DFT (PBE) gives bcc iron in Im-3m, cubic (at 2 GPa) a cell volume per atom of 11.2 Å^3/atom. In the lab, Fe (Im-3m) at ambient pressure shows a volume of 11.78 Å³/atom (298 K, diffraction). DFT (PBEsol) predicts that orthorhombic KLaZr2O6 in Amm2, orthorhombic has a hole eff. mass (directional harmonic avg.) of 1.386 m_e. DFT (r2SCAN) gives MgZn in P-6m2 (+0.75% biaxial strain in the (0001) plane) a cell volume per atom of 18.2 Å^3/atom. DFT (r2SCAN) gives cubic PbZr3O4F6 in Fm-3m, cubic (at 4 GPa) a cell volume per atom of 11.5 Å^3/atom. PET-OMAD-S+D3(BJ) (machine-learned potential) predicts that W3MoS8 in Imm2 (+0.75% biaxial strain in the (010) plane) has a strain energy of 1.820 meV per atom and an average in-plane stress (tensile positive) of 2.320 GPa. DFT (PBE) gives monoclinic gallium sesquisulfide (Ga2S3) in Cc, monoclinic (lattice fixed to that of Ga2Se3) a mean nearest-neighbour distance of 2.318 Å and a mean radius of the first coordination shell around the sulfur site of 2.375 Å. DFT-LDA gives tetragonal MgGeO2 in P4mm, tetragonal a calculated bandgap of 1.44 eV. DFT (PBE) predicts that an ultrathin sheet of Sn3GeO4 has an electron affinity of 2.71 eV. DFT (PBEsol) gives Fe2CoPt in Pmmm a near-Fermi-level density of states (DOS, window half-width ≈ 0.2 eV) of 1.082 states/eV per atom, an average electron speed at the Fermi level of 2.954 10⁵ m/s, a spin polarisation of the electronic states near the Fermi level of -53.41 % and a maximum spin magnetic moment on a single atom of 2.660 μB. revPBE predicts that tetragonal hafnium germanate (HfGeO4) in P-4m2, tetragonal has a conduction-band effective mass of 0.26 m_e. DFT (PBEsol) gives Gd2AuSn4 in P-4m2 (on the lattice of Gd2AuBi4) a calculated bandgap of 0.00 eV. DFT-LDA gives trigonal ScGe2SbTe5 in P3m1, trigonal (-0.75% (0001) biaxial strain) a calculated E_g^dir of 0.455 eV.